{"compound": "orthorhombic AgTi2Zr2", "space_group": "Cmmm", "system": "1 + 1 superlattice", "method": "MACE-MPA-0 (machine-learned potential)", "G_VRH [GPa]": 32.07, "isotropic Young's modulus in the Voigt–Reuss–Hill (VRH) scheme [GPa]": 86.87, "Hill-averaged Poisson ratio": 0.354, "polycrystalline longitudinal sound velocity [km/s]": 4.674, "polycrystalline shear wave velocity [km/s]": 2.220, "θ_D from the mean sound velocity [K]": 275.3}
{"compound": "zinc blende Si0.5Sn0.5", "method": "WC", "G_VRH [GPa]": 38.26, "isotropic Young's modulus in the Voigt–Reuss–Hill (VRH) scheme [GPa]": 95.21, "C11 [GPa]": 98.65, "C12 [GPa]": 43.76, "C44 [GPa]": 47.79, "Hill-averaged Poisson ratio": 0.244}
{"compound": "LaCuHgAu", "space_group": "Amm2", "system": "1 + 1 superlattice", "method": "PET-MAD-S 1.6 (machine-learned potential)", "G_VRH [GPa]": 13.95, "isotropic Young's modulus in the Voigt–Reuss–Hill (VRH) scheme [GPa]": 39.36, "highest Γ-point phonon frequency of the simulation cell [cm^-1]": 143.8, "Hill-averaged Poisson ratio": 0.411, "polycrystalline longitudinal sound velocity [km/s]": 2.878, "polycrystalline shear wave velocity [km/s]": 1.121}
{"compound": "tetragonal Pt2IrMn", "space_group": "P4/mmm", "method": "PET-OMat-S (machine-learned potential)", "remark": "not the ground state", "G_VRH [GPa]": 115.8, "isotropic Young's modulus in the Voigt–Reuss–Hill (VRH) scheme [GPa]": 291.5, "C11 [GPa]": 308.2, "C12 [GPa]": 150.4, "C13 [GPa]": 145.4, "C33 [GPa]": 316.7}
{"compound": "cubic NbRuBa2O6", "space_group": "Fm-3m", "method": "SevenNet-l3i5 (machine-learned potential)", "G_VRH [GPa]": 71.47, "isotropic Young's modulus in the Voigt–Reuss–Hill (VRH) scheme [GPa]": 187.4, "C11 [GPa]": 276.7, "C12 [GPa]": 110.0, "C44 [GPa]": 64.50, "highest Γ-point phonon frequency of the simulation cell [cm^-1]": 687.5}
{"compound": "wurtzite GeC", "space_group": "P63mc", "method": "DFT-r2SCAN", "G_VRH [GPa]": 162.3, "isotropic Young's modulus in the Voigt–Reuss–Hill (VRH) scheme [GPa]": 378.4, "C11 [GPa]": 428.1, "C12 [GPa]": 91.16, "C13 [GPa]": 44.29, "C33 [GPa]": 483.2}
{"compound": "Sr4Pt2AuZn", "space_group": "P-6m2", "method": "PET-OMat-S (machine-learned potential)", "G_VRH [GPa]": 10.35, "isotropic Young's modulus in the Voigt–Reuss–Hill (VRH) scheme [GPa]": 27.35, "C11 [GPa]": 61.62, "C12 [GPa]": 39.88, "C13 [GPa]": 12.08, "C33 [GPa]": 23.00}
{"compound": "sphalerite ZnSe", "method": "BLYP", "G_VRH [GPa]": 23.92, "isotropic Young's modulus in the Voigt–Reuss–Hill (VRH) scheme [GPa]": 61.09, "C44 [GPa]": 32.25, "polycrystalline shear wave velocity [km/s]": 2.249, "θ_D from the mean sound velocity [K]": 253.9, "measured": "shear modulus 29.1 GPa, Young's modulus 69 GPa, C44 40.7 GPa (cubic, single crystal, 298 K), transverse speed of sound 2.46 km/s, Debye temperature 273 K"}
{"compound": "rhombohedral GaInAu2Hf2", "space_group": "R3m", "system": "2 + 2 superlattice", "method": "PET-MAD-S 1.6 (machine-learned potential)", "G_VRH [GPa]": 36.63, "isotropic Young's modulus in the Voigt–Reuss–Hill (VRH) scheme [GPa]": 100.1, "Hill-averaged Poisson ratio": 0.367, "polycrystalline longitudinal sound velocity [km/s]": 3.763, "polycrystalline shear wave velocity [km/s]": 1.727, "θ_D from the mean sound velocity [K]": 209.7}
{"compound": "tetragonal ordered Mg0.5Zn0.5O", "space_group": "P4/mmm", "system": "1 + 1 superlattice", "method": "PET-OMat-S (machine-learned potential)", "G_VRH [GPa]": 86.56, "isotropic Young's modulus in the Voigt–Reuss–Hill (VRH) scheme [GPa]": 218.4, "Hill-averaged Poisson ratio": 0.262, "polycrystalline longitudinal sound velocity [km/s]": 7.265, "polycrystalline shear wave velocity [km/s]": 4.128, "θ_D from the mean sound velocity [K]": 635.3}
{"compound": "Pb2CdSe3", "space_group": "Immm", "method": "PET-OMAD-S (machine-learned potential)", "G_VRH [GPa]": 20.47, "isotropic Young's modulus in the Voigt–Reuss–Hill (VRH) scheme [GPa]": 54.35, "highest Γ-point phonon frequency of the simulation cell [cm^-1]": 139.2, "Hill-averaged Poisson ratio": 0.328, "polycrystalline longitudinal sound velocity [km/s]": 3.154, "polycrystalline shear wave velocity [km/s]": 1.596}
{"compound": "orthorhombic Sn2Co2Cu2AuAg", "space_group": "Pmmm", "system": "1 + 1 superlattice", "method": "SevenNet-0 (machine-learned potential)", "G_VRH [GPa]": 23.94, "isotropic Young's modulus in the Voigt–Reuss–Hill (VRH) scheme [GPa]": 67.32, "Hill-averaged Poisson ratio": 0.406, "polycrystalline longitudinal sound velocity [km/s]": 3.788, "polycrystalline shear wave velocity [km/s]": 1.508, "θ_D from the mean sound velocity [K]": 203.9}
{"compound": "monoclinic Eu2HFCl2", "space_group": "P21/m", "system": "2 + 2 superlattice", "method": "SevenNet-0 (machine-learned potential)", "G_VRH [GPa]": 21.79, "isotropic Young's modulus in the Voigt–Reuss–Hill (VRH) scheme [GPa]": 56.07, "Hill-averaged Poisson ratio": 0.287, "polycrystalline longitudinal sound velocity [km/s]": 3.600, "polycrystalline shear wave velocity [km/s]": 1.969, "θ_D from the mean sound velocity [K]": 243.1}
{"compound": "wurtzite InAs", "space_group": "P63mc", "method": "DFT (LDA)", "G_VRH [GPa]": 27.60, "isotropic Young's modulus in the Voigt–Reuss–Hill (VRH) scheme [GPa]": 71.93, "C11 [GPa]": 100.7, "C12 [GPa]": 46.01, "C13 [GPa]": 33.91, "C33 [GPa]": 118.3, "measured": "InAs (F-43m): shear modulus 28 GPa, Young's modulus 76 GPa (polycrystal)"}
{"compound": "Pb2SeS", "space_group": "P-3m1", "system": "3 + 3 superlattice", "method": "SevenNet-0 (machine-learned potential)", "G_VRH [GPa]": 20.77, "isotropic Young's modulus in the Voigt–Reuss–Hill (VRH) scheme [GPa]": 54.06, "Hill-averaged Poisson ratio": 0.301, "polycrystalline longitudinal sound velocity [km/s]": 3.093, "polycrystalline shear wave velocity [km/s]": 1.650, "θ_D from the mean sound velocity [K]": 179.5}
{"compound": "tetragonal BiCu2Ca2Sb", "space_group": "P-4m2", "system": "1 + 1 superlattice", "method": "PET-OMAD-S (machine-learned potential)", "G_VRH [GPa]": 37.52, "isotropic Young's modulus in the Voigt–Reuss–Hill (VRH) scheme [GPa]": 92.19, "Hill-averaged Poisson ratio": 0.229, "polycrystalline longitudinal sound velocity [km/s]": 4.054, "polycrystalline shear wave velocity [km/s]": 2.405, "θ_D from the mean sound velocity [K]": 279.0}
{"compound": "monoclinic VZn2Se2S2", "space_group": "C2", "system": "1 + 1 superlattice", "method": "SevenNet-l3i5 (machine-learned potential)", "G_VRH [GPa]": 18.09, "isotropic Young's modulus in the Voigt–Reuss–Hill (VRH) scheme [GPa]": 46.50, "highest Γ-point phonon frequency of the simulation cell [cm^-1]": 363.5, "Hill-averaged Poisson ratio": 0.286, "polycrystalline longitudinal sound velocity [km/s]": 3.821, "polycrystalline shear wave velocity [km/s]": 2.093}
{"compound": "trigonal Zn2MgCaO2S2", "space_group": "P3m1", "system": "1 + 1 superlattice", "method": "SevenNet-0 (machine-learned potential)", "G_VRH [GPa]": 34.03, "isotropic Young's modulus in the Voigt–Reuss–Hill (VRH) scheme [GPa]": 89.40, "highest Γ-point phonon frequency of the simulation cell [cm^-1]": 555.4, "Hill-averaged Poisson ratio": 0.313, "polycrystalline longitudinal sound velocity [km/s]": 5.841, "polycrystalline shear wave velocity [km/s]": 3.045}
{"compound": "ZrScAl", "space_group": "P3m1", "system": "2 + 2 superlattice", "method": "MACE-MPA-0 (machine-learned potential)", "G_VRH [GPa]": 51.98, "isotropic Young's modulus in the Voigt–Reuss–Hill (VRH) scheme [GPa]": 128.5, "highest Γ-point phonon frequency of the simulation cell [cm^-1]": 293.3, "Hill-averaged Poisson ratio": 0.236, "polycrystalline longitudinal sound velocity [km/s]": 5.874, "polycrystalline shear wave velocity [km/s]": 3.453}
{"compound": "orthorhombic CuPdTi4", "space_group": "Cmmm", "method": "MACE-MPA-0 (machine-learned potential)", "G_VRH [GPa]": 53.34, "isotropic Young's modulus in the Voigt–Reuss–Hill (VRH) scheme [GPa]": 142.7, "highest Γ-point phonon frequency of the simulation cell [cm^-1]": 309.8, "Hill-averaged Poisson ratio": 0.338, "polycrystalline longitudinal sound velocity [km/s]": 5.837, "polycrystalline shear wave velocity [km/s]": 2.889}
{"compound": "monoclinic SnCuNiCo", "space_group": "Pm", "system": "2 + 2 superlattice", "method": "PET-OMat-S (machine-learned potential)", "G_VRH [GPa]": 57.80, "isotropic Young's modulus in the Voigt–Reuss–Hill (VRH) scheme [GPa]": 153.1, "Hill-averaged Poisson ratio": 0.325, "polycrystalline longitudinal sound velocity [km/s]": 4.870, "polycrystalline shear wave velocity [km/s]": 2.483, "θ_D from the mean sound velocity [K]": 349.8}
{"compound": "orthorhombic CuFeNiCo", "space_group": "Pmm2", "system": "1 + 1 superlattice", "method": "PET-OMat-S (machine-learned potential)", "G_VRH [GPa]": 67.57, "isotropic Young's modulus in the Voigt–Reuss–Hill (VRH) scheme [GPa]": 178.3, "Hill-averaged Poisson ratio": 0.319, "polycrystalline longitudinal sound velocity [km/s]": 5.400, "polycrystalline shear wave velocity [km/s]": 2.781, "θ_D from the mean sound velocity [K]": 413.6}
{"compound": "monoclinic ScYC3N6", "space_group": "P21/m", "system": "2 + 2 superlattice", "method": "PET-OMAD-S (machine-learned potential)", "G_VRH [GPa]": 47.41, "isotropic Young's modulus in the Voigt–Reuss–Hill (VRH) scheme [GPa]": 124.3, "Hill-averaged Poisson ratio": 0.311, "polycrystalline longitudinal sound velocity [km/s]": 7.239, "polycrystalline shear wave velocity [km/s]": 3.793, "θ_D from the mean sound velocity [K]": 557.4}
{"compound": "orthorhombic AuPd3Ni2", "space_group": "Cmmm", "method": "EAM (force field)", "G_VRH [GPa]": 45.88, "isotropic Young's modulus in the Voigt–Reuss–Hill (VRH) scheme [GPa]": 126.0, "highest Γ-point phonon frequency of the simulation cell [cm^-1]": 219.5, "Hill-averaged Poisson ratio": 0.374, "polycrystalline longitudinal sound velocity [km/s]": 4.273, "polycrystalline shear wave velocity [km/s]": 1.920}
{"compound": "hexagonal CdMnCs2Br6", "space_group": "P-6m2", "system": "2 + 2 superlattice", "method": "LDA+U", "remark": "not the ground state", "G_VRH [GPa]": 5.53, "isotropic Young's modulus in the Voigt–Reuss–Hill (VRH) scheme [GPa]": 15.24, "highest spin moment of any atom [μB]": 4.602, "Hill-averaged Poisson ratio": 0.377}
{"compound": "tetragonal CoFeTa4", "space_group": "I422", "method": "MACE-MPA-0 (machine-learned potential)", "G_VRH [GPa]": 70.15, "isotropic Young's modulus in the Voigt–Reuss–Hill (VRH) scheme [GPa]": 191.8, "C11 [GPa]": 350.6, "C12 [GPa]": 195.8, "C13 [GPa]": 184.0, "C33 [GPa]": 341.3}
{"compound": "CuAu-type InCuS2", "method": "PBEsol+D3(BJ)", "G_VRH [GPa]": 25.29, "isotropic Young's modulus in the Voigt–Reuss–Hill (VRH) scheme [GPa]": 68.88, "C11 [GPa]": 129.9, "C12 [GPa]": 48.43, "C13 [GPa]": 71.95, "C33 [GPa]": 102.2}
{"compound": "monoclinic Ru2P2SeS", "space_group": "Pc", "system": "2 + 2 superlattice", "method": "SevenNet-l3i5 (machine-learned potential)", "G_VRH [GPa]": 62.93, "isotropic Young's modulus in the Voigt–Reuss–Hill (VRH) scheme [GPa]": 165.6, "highest Γ-point phonon frequency of the simulation cell [cm^-1]": 405.3, "Hill-averaged Poisson ratio": 0.316, "polycrystalline longitudinal sound velocity [km/s]": 5.995, "polycrystalline shear wave velocity [km/s]": 3.111}
{"compound": "orthorhombic Hg2CuLa", "space_group": "Cmcm", "method": "PET-MAD-S 1.6 (machine-learned potential)", "G_VRH [GPa]": 12.90, "isotropic Young's modulus in the Voigt–Reuss–Hill (VRH) scheme [GPa]": 36.28, "highest Γ-point phonon frequency of the simulation cell [cm^-1]": 131.1, "Hill-averaged Poisson ratio": 0.407, "polycrystalline longitudinal sound velocity [km/s]": 2.770, "polycrystalline shear wave velocity [km/s]": 1.099}
{"compound": "trigonal SnInMnMo3C2", "space_group": "P3m1", "system": "1 + 1 superlattice", "method": "PET-OMat-S (machine-learned potential)", "G_VRH [GPa]": 61.91, "isotropic Young's modulus in the Voigt–Reuss–Hill (VRH) scheme [GPa]": 160.0, "C11 [GPa]": 216.7, "C12 [GPa]": 87.31, "C13 [GPa]": 83.52, "C33 [GPa]": 212.1}
{"compound": "trigonal AlGaSeS", "space_group": "P3m1", "method": "SevenNet-0+D3(BJ) (machine-learned potential)", "G_VRH [GPa]": 13.63, "isotropic Young's modulus in the Voigt–Reuss–Hill (VRH) scheme [GPa]": 34.48, "C11 [GPa]": 77.37, "C12 [GPa]": 28.93, "C13 [GPa]": 2.20, "C33 [GPa]": 31.52}
{"compound": "Cr2Ga", "space_group": "I4/mmm", "method": "PET-OMat-S (machine-learned potential)", "G_VRH [GPa]": 86.38, "isotropic Young's modulus in the Voigt–Reuss–Hill (VRH) scheme [GPa]": 212.6, "C11 [GPa]": 230.5, "C12 [GPa]": 88.49, "C13 [GPa]": 87.33, "C33 [GPa]": 198.1}